MgNi2O4 in I41/a (spins alternating (001) planes) was studied in LDA, where its magnetization M equals 0.00 μ_B/atom. Within optB86b-vdW, SiO₂ in #141 (initially I41/amd) (remark: doubtful: it includes the strain energy of another functional's geometry) is found to have a formation enthalpy of -2.87 eV/atom. As measured, SiO2 (phase not stated) has a formation enthalpy of -911 kJ/mol (298 K, crystalline). LuAl₂GaN₄ (lutetium aluminum gallium nitride) in #65 was studied in PBEsol, where its transverse elastic wave velocity in the polycrystal equals 4.258 km s⁻¹ and its ΘD (elastic) equals 654.4 K. Pb₂ZnS₂Se in #36 was studied in N12-SX, where its calculated Eg equals 1.72 eV. Within r²SCAN+rVV10, SrGe₂P₂ in #166 is found to have a formation enthalpy of -0.47 eV/atom. Sr2TaNO3 in Immm (at 8 GPa) was studied in HSE06, where its largest Sr–ligand distance in the first coordination shell equals 2.813 Å and its change in cell volume equals -4.690 %. MgBi2O4 in C2/m (at 6 GPa) was studied in PBEsol, where its hole effective mass (harmonic mean over directions) equals 0.831 mₑ. Within HSE06, Gd2CN2O2 in P-3m1 (+0.8% biaxial strain in the (0001) plane) is found to have a max. atomic spin moment ms of 6.845 μ_B. Within r²SCAN, TiPtGe (titanium platinum germanide) in #129 (under biaxial strain of +2.25% in the (001) plane) is found to have a lattice strain Δd/d0 of the (001) planes of -2.170 %. Within SevenNet-l3i5+D3(BJ) (machine-learned potential), SiH₈ in #119 (under 1 GPa pressure) is found to have an atomic volume of 9.2 Å³ per atom. Within PET-MAD-S 1.6 (machine-learned potential), Al₆N₃As₂P in #8 is found to have a formation enthalpy of -0.84 eV/atom. Within LDA, Nb₂MoS₂Se₄ in #156 (remark: doubtful: it includes the strain energy of another functional's geometry) is found to have a formation enthalpy of -0.96 eV/atom. Within SCAN0, β-GaSe in P63/mmc (+2% uniaxial strain along [11-20], other dimensions held) is found to have a calculated direct band gap of 2.559 eV. As measured, unstrained GaSe (P63/mmc) has a smallest direct gap of 1.97 eV (powder, diffuse reflectance). Sr₂Ni₂SnSi₃ (strontium nickel tin silicide) in #8 (uniaxial [100] strain of -1.5%) was studied in HSE06, where its atomic volume equals 19.5 Å³ per atom. CoMnO₂F₂ in #65 was studied in rVV10 (remark: not the ground state), where its minimum optical phonon frequency ω_min at the Γ point (imaginary modes negative) equals -50.53 cm-1. Within r²SCAN+D3(BJ), OsO₂F₄ in #169 (under biaxial strain of +0.5% in the (0001) plane) is found to have a calculated Eg of 2.42 eV. Within MACE-MPA-0 (machine-learned potential), intermetallic PdCu₄Ag in #216 is found to have a bulk modulus B of 118 GPa. Within r²SCAN, intermetallic Mo₃Cr₅ in #123 is found to have a formation enthalpy of 0.25 eV/atom. Within PET-OMat-S (machine-learned potential), Al2SiO5 in Pnnm (at 16 GPa) is found to have an atomic volume of 10.0 Å³ per atom. When Al2SiO5 (Pnnm) at ambient pressure is measured, the volume is 10.69 Å³/atom (diffraction). Within rigid-ion Morse (force field), Ba3SrMg2Si4O14 in Cm is found to have an atomic volume of 15.4 Å³ per atom. Ti₃GaN₂ (titanium gallium nitride) in #194 (under 2.5 GPa pressure) was studied in HSE06, where its atomic volume equals 11.5 Å³ per atom. Within r²SCAN, In₃BP₄ in #44 (under biaxial strain of +1.2% in the (001) plane) is found to have a unit-cell parameter a of 3.871 Å, a lattice parameter b of 12.10 Å, a c of 7.930 Å, a ρ_calc of 4.287 g/cm³, a mean distance to the closest neighbouring atom of 2.302 Å and a minimum first-shell distance around P of 1.786 Å. intermetallic Ta₄Pd in #69 was studied in EAM (force field) (remark: doubtful: it relaxed to a cell whose proportions differ from the given one's by over 8%; without LO-TO splitting), where its top zone-centre optical mode equals 166 cm-1. intermetallic LuHgPb in #194 was studied in r²SCAN, where its formation enthalpy equals -0.24 eV/atom.